We ran optB86b-vdW on PNH3I3 (Cm, monoclinic) and found that its volume per atom is 22.3 Å³ per atom.
When LiVO2 (Cm) is calculated with PBE, the volume per atom is 8.6 Å³ per atom.
We ran r2SCAN+U on FeV2O6 (C2/c, monoclinic) and found that its volume per atom is 13.6 Å³ per atom.
In experiments on Zr(SO4)2 (Pnma), the volume is 11.60 Å³/atom (diffraction). When Zr(SO4)2 (P-3m1, trigonal) is calculated with r2SCAN+D4, the volume per atom is 13.1 Å³ per atom.
We ran r2SCAN on SrCa2WO6 (P21, monoclinic) and found that its volume per atom is 13.4 Å³ per atom.
When YTa4B4 (Immm, orthorhombic) is calculated with PBE, the volume per atom is 13.3 Å³ per atom.
When TlPO3 (Pnma) is calculated with r2SCAN+rVV10, the volume per atom is 15.9 Å³ per atom.
When pyrochlore Lu2V2O7 (Fd-3m, cubic) is calculated with r2SCAN+U+rVV10, the volume per atom is 11.0 Å³ per atom.
We ran r2SCAN+rVV10 on AgAuS (Pnma) and found that its volume per atom is 20.2 Å³ per atom.
We ran r2SCAN on Th3NiAs6 (P21/m, monoclinic) and found that its volume per atom is 22.5 Å³ per atom.
When TlMnCl4 (R-3, rhombohedral) is calculated with r2SCAN, the volume per atom is 27.0 Å³ per atom.
We ran r2SCAN+rVV10 on Cs2Ag2GeTe4 (Ibam, orthorhombic) and found that its volume per atom is 34.9 Å³ per atom.
When VWB4 (P63mc) is calculated with r2SCAN, the volume per atom is 8.7 Å³ per atom.
When Ca2Eu2Sb2O (I4/mmm) is calculated with r2SCAN+rVV10, the volume per atom is 26.4 Å³ per atom.
When TlBi2O6 (P-31m, trigonal) is calculated with r2SCAN, the volume per atom is 14.6 Å³ per atom.
Experiment gives MgS (Fm-3m) a volume of 17.61 Å³/atom (diffraction). We ran HSE06 on rock-salt MgS (Fm-3m) and found that its volume per atom is 17.5 Å³ per atom.
Experimentally, NaMnO2 (C2/m) has a volume of 10.70 Å³/atom (diffraction). We ran r2SCAN on NaMnO2 (P21/c, monoclinic) and found that its volume per atom is 10.6 Å³ per atom.
When RbTlSe2 (I-42d, tetragonal) is calculated with PBE, the volume per atom is 37.7 Å³ per atom.
When Mn4CoSb4 (P-6m2, hexagonal) is calculated with r2SCAN, the volume per atom is 19.8 Å³ per atom.
We ran PBE on Cs2CuVTe4 (Fddd, orthorhombic) and found that its volume per atom is 40.1 Å³ per atom.
Experiment gives Ba2CdTe3 (Pnma) a volume of 37.20 Å³/atom (293 K, diffraction). We ran r2SCAN on Ba2CdTe3 (Pnma, orthorhombic) and found that its volume per atom is 38.3 Å³ per atom.
We ran r2SCAN on NbZnGa2 (I4/mmm, tetragonal) and found that its volume per atom is 15.6 Å³ per atom.
When TaWC2 (R-3m, rhombohedral) is calculated with PBE, the volume per atom is 10.8 Å³ per atom.
When NaPt3SbTe5 (Cm, monoclinic) is calculated with r2SCAN, the volume per atom is 30.5 Å³ per atom.